First-principles data

optB88-vdW predicts that Zr2Sn (I4/mcm) has an electronic density of states near the Fermi level (within about 0.2 eV) of 0.534 states/eV per atom.
PBEsol gives an As$_{Se}$ center in Ga$_2$SeTe$_2$ (Cc, monoclinic) (1 of 6 replaced) (remark: doubtful) a calculated largest spacing between adjacent energy levels near the Fermi level of 0.273 eV. As measured, undoped Ga2SeTe2 (defect zincblende with ordered vacancy planes, F-43m) has a band gap of 1.22 eV (optical transmission and reflectance).
PBEsol+SOC predicts that LiCe$_2$O$_3$H (100) (Immm, orthorhombic) (3.4-Å-thick slab) has an electronic density of states near the Fermi level (within about 0.2 eV) of 1.668 states/eV per atom, a largest single-site spin moment (m$_{max}$) of 0.822 Bohr magnetons and a magnitude of the largest atomic orbital magnetic moment of 0.626 Bohr magnetons.
PBEsol gives TaNb$_2$Ru$_5$ (Pbam, orthorhombic) a V/N of 15.0 A^3/atom.
PBEsol predicts that Ti$_2$NbVO$_8$ (100) (Imm2, orthorhombic) (9.8-Å-thick slab) has a surface energy γ of 0.81 J/m2.
r²SCAN predicts that Mg$_2$IrCu$_3$ (R-3m, rhombohedral) has a lattice constant a of 4.820 Å and a unit-cell parameter c of 12.94 Å.
HSE06 predicts that Nb substituting for Ti (site 1 of 2) in Ti3Pt3GeSi2 (Imm2) (1 in 12) has a calculated largest spacing between adjacent energy levels near the Fermi level of 1.443 eV and a calculated occupied-unoccupied gap of 0.000 eV.
N12 gives Ca$_6$IrAg$_5$ (Cmmm, orthorhombic) an electronic density of states near the Fermi level (within about 0.4 eV) of 0.577 states/eV per atom.
r²SCAN gives a Se$_{Cl}$ center (4-fold site) in KMgCl$_3$ (P4/mbm, tetragonal) (1 of 24 replaced) a total spin magnetic moment of the cell of 1 Bohr magnetons and a largest single-site spin moment (m$_{max}$) of 0.617 Bohr magnetons.
PBEsol predicts that BaMgAg (100) (I4/mmm, tetragonal) (9.4-Å-thick slab) (remark: doubtful) has an electronic density of states near the Fermi level (within about 0.2 eV) of 0.654 states/eV per atom.
r²SCAN gives a neutral Ag$_{Al}$ center (site 3 of 4) in AgAl$_7$ (P4/mmm, tetragonal) (cell size N$_{atoms}$ = 32) an electronic density of states near the Fermi level (within about 0.4 eV) of 0.350 states/eV per atom.
rev-vdW-DF2 gives Ag3AsSe4 (Pmn21) a calculated largest spacing between adjacent energy levels near the Fermi level of 0.547 eV and a calculated occupied-unoccupied gap of 0.000 eV.
PBEsol predicts that an Ag$_{Ru}$ center in RuO$_2$ (P4$_2$/mnm, tetragonal) (1 of 8 replaced) has an electronic density of states near the Fermi level (within about 0.4 eV) of 0.553 states/eV per atom.
HSE06 gives Cs3VO2S2 (Imm2) (remark: doubtful: it includes the strain energy of another functional's geometry) a ΔE$_f$ of -1.75 eV/atom.
PBEsol predicts that Ti5WRu4 (P4/mmm) (remark: without LO-TO splitting) has a highest Γ-point phonon frequency of 366 cm⁻¹.
HSE06 gives AgSnSb (F-43m, cubic) a V/N of 26.4 A^3/atom.
LDA predicts that a (001) film of Ca2PtAs2 (about 10 Å thick (on the ordered crystal's own axes), with Bi for the outermost As) has an electronic density of states near the Fermi level (within about 0.2 eV) of 0.480 states/eV per atom.
r²SCAN gives Ca$_4$GeP (P4/mmm, tetragonal) an electronic density of states near the Fermi level (within about 0.4 eV) of 0.358 states/eV per atom.
SevenNet-l3i5 (machine-learned potential) gives Rb2KTcO4 (I-4) a minimum optical phonon frequency ω$_{min}$ at the Γ point (imaginary modes negative) of 51.06 cm⁻¹.
HSE06 gives the (110) surface of HfPdAgAl (F-43m) (9.1 Å film) a work function φ of 4.05 eV.
r2SCAN+rVV10 predicts that Sr3CoC3N3 (P63/m) has a V/N of 17.4 A^3/atom.
r²SCAN gives the (101) surface of RuAl2 (I4/mmm) (5.9 Å film) a surface energy γ of 2.49 J/m2.
r²SCAN predicts that a lanthanum-on-yttrium substitution (La_{Y}) in monoclinic yttrium copper tungsten oxide YCuW2O8 (P2/c) (1 out of 4) has a lattice constant a of 4.982 Å, a cell length b of 5.966 Å, a unit-cell parameter c of 10.97 Å, an average bond length at the dopant site (6 nearest neighbors) of 2.411 Å and a change in average atomic volume of 1.964 %.
r²SCAN predicts that a neutral Ni$_{Ag}$ center (site 1 of 2) in Ag$_3$Ni$_3$TeO$_8$ (C2/m, monoclinic) (cell size N$_{atoms}$ = 30) (remark: doubtful: the average over energy may be far from the value at the Fermi level itself, and can even change the other way) has a spin polarisation near the Fermi level of 49.07 %.
r²SCAN predicts that a neutral V$_{Ni}$ center (site 3 of 3) in NbNi$_7$ (P-6m2, hexagonal) (24-atom supercell, Nb-rich conditions) has a formation energy of 1.45 eV.
HSE06 gives an As$_{N}$ center in Ga$_3$AlN$_3$P (R3m, rhombohedral) (1 of 12 replaced) a calculated occupied-unoccupied gap of 0.450 eV.
r²SCAN predicts that WPt$_5$Cu$_4$ (P4/mmm, tetragonal) has a lattice constant a of 2.772 Å, a unit-cell parameter c of 18.01 Å, a mass density of 16.97 g/cm³, a mean distance to the closest neighbouring atom of 2.647 Å and a minimum interatomic distance of 2.614 Å.
LDA gives a neutral Ta$_{Hf}$ center (site 1 of 2) in Hf$_3$TaSe$_8$ (P-3m1, trigonal) (relative to the pure elements, supercell of 36 atoms) (remark: doubtful: it includes the strain energy of another functional's geometry) a formation energy of 1.98 eV.
PET-OMAD-S (machine-learned potential) gives Hg substituting for Zn in ScHf2Rh4Zn (R-3m) (1 in 4) an energy of substitution of 0.65 eV.
rev-vdW-DF2 gives a Bi$_{Zr}$ center (site 1 of 2) in Zr$_4$SnS$_8$ (R-3m, rhombohedral) (1 of 8 replaced) an electronic density of states near the Fermi level (within about 0.4 eV) of 0.373 states/eV per atom.
r²SCAN gives a neutral In$_{P}$ center (site 2 of 3) in ordered InP$_{0.5}$Sb$_{0.5}$ (Pm, monoclinic) (cell size N$_{atoms}$ = 24) an avg. 1NN radial relaxation around the defect (+ outward, − inward) of 0.173 Å and a maximum host-atom displacement Δr$_{max}$ of 0.303 Å.
HSE12s predicts that NiCu$_2$ (10-11) (P-3m1, trigonal) (10.2-Å-thick slab) (remark: doubtful: the run may have ended in a false, metastable or unconverged electronic or spin state) has an electronic density of states near the Fermi level (within about 0.2 eV) of 0.402 states/eV per atom.